* B1 ytterbium telluride: revTPSS (remark: without LO-TO splitting) highest phonon wavenumber at q = 0 (without LO–TO splitting) 128 cm-1; vs experiment: zone-centre TO phonon = 98 cm⁻¹ (IR)
* 2H-tungsten diselenide: OFR2 (remark: without LO-TO splitting) highest phonon wavenumber at q = 0 (without LO–TO splitting) 306 cm-1; vs experiment: highest zone-centre phonon = 310 cm⁻¹ (resonant Raman scattering)
* monoclinic gallium(III) sulfide: r2SCANh (remark: without LO-TO splitting) highest phonon wavenumber at q = 0 (without LO–TO splitting) 413 cm-1; vs experiment: highest zone-centre phonon = 411 cm⁻¹ (powder, infrared spectroscopy)
* rock-salt LiCl (Fm-3m): BLYP (remark: without LO-TO splitting) highest phonon wavenumber at q = 0 (without LO–TO splitting) 116 cm-1; vs experiment: LiCl (Fm-3m): highest zone-centre phonon = 201 cm⁻¹ (film, far-infrared transmission)
* cubic diamond (carbon): HSE06+D3 (remark: without LO-TO splitting) highest phonon wavenumber at q = 0 (without LO–TO splitting) 1386 cm-1; vs experiment: highest zone-centre phonon = 1332 cm⁻¹ (diamond, single crystal, T2g, Raman)
* WOCl4 (I4): HSEsol (remark: without LO-TO splitting) highest phonon wavenumber at q = 0 (without LO–TO splitting) 865 cm-1
* rubidium cobalt fluoride (Pm-3m): r2SCAN+U (remark: without LO-TO splitting) highest phonon wavenumber at q = 0 (without LO–TO splitting) 391 cm-1; vs experiment: highest zone-centre phonon = 372.6 cm⁻¹ (infrared reflectivity fit)
* rock-salt strontium sulfide (Fm-3m): B3LYP (remark: without LO-TO splitting) highest phonon wavenumber at q = 0 (without LO–TO splitting) 170 cm-1; vs experiment: zone-centre TO phonon = 194 cm⁻¹ (NaCl type)